First-principles data

Within HSE06@PBE, bütschliite K2CaC2O6 is found to have a calculated smallest direct gap of 6.501 eV.
Within GW (G₀W₀@PBE), Na3LiS4 (space group P-6m2, no. 187) (-1% [0001] uniaxial strain) is found to have a calculated smallest direct gap of 2.847 eV.
orthorhombic calcium hafnate (space group Pnma, no. 62) was studied in HSE06@PBE, where its calculated smallest direct gap equals 6.468 eV.
Within HSE06@PBE, InGa7Se8 (space group P3m1) (-3% biaxial strain in the (0001) plane) is found to have a calculated smallest direct gap of 2.064 eV.
Within HSE06@PBE, Ca3WO6 (tricalcium tungstate) (space group R-3, no. 148) (-2% (0001) biaxial strain) is found to have a calculated smallest direct gap of 5.303 eV.
An isolated sheet of ZrS2 (zirconium disulfide) was studied in PBEsol, where its calculated smallest direct gap equals 1.633 eV.
W2S3Se (space group Cm, no. 8) was studied in optB86b-vdW, where its calculated smallest direct gap equals 1.516 eV.
ScInN2 (space group P4/mmm, no. 123) (+2.4% [110] uniaxial strain) was studied in PBEsol, where its calculated smallest direct gap equals 0.810 eV.
Within PBEsol+D3, MgZnSi2N4 (space group P2_1, no. 4) (+0.75% (001) biaxial strain) is found to have a calculated smallest direct gap of 4.038 eV.
BaSrTi2O6 (space group Cm) was studied in HSE06, where its calculated smallest direct gap equals 3.877 eV. Measurements on BaSrTi2O6 (alloy, Pm-3m) find a smallest direct gap of 3.96 eV (film, optical transmittance).
wurtzite GaAs (space group P63mc) was studied in r²SCAN+D3(BJ), where its calculated smallest direct gap equals 0.959 eV. Measurements on GaAs (F-43m) find a band gap of 1.42 eV (298 K, direct).
Within HSE06@PBE, LiZnPS4 (lithium zinc thiophosphate) (space group I-4, no. 82) (P = 1 GPa) is found to have a calculated smallest direct gap of 4.164 eV.
Be2LuN2Cl (space group P-6m2, no. 187) was studied in HSE06@PBE, where its calculated smallest direct gap equals 2.909 eV.
Within BLYP+D3, beta-germanium nitride is found to have a calculated smallest direct gap of 1.852 eV.
CdInAlO4 (space group R3m, no. 160) (+1.5% (0001) biaxial strain) was studied in PBEsol, where its calculated smallest direct gap equals 1.128 eV.
Sr2ZnN2 (space group I4/mmm, no. 139) (+1% (100) biaxial strain) was studied in PBEsol, where its calculated smallest direct gap equals 0.690 eV.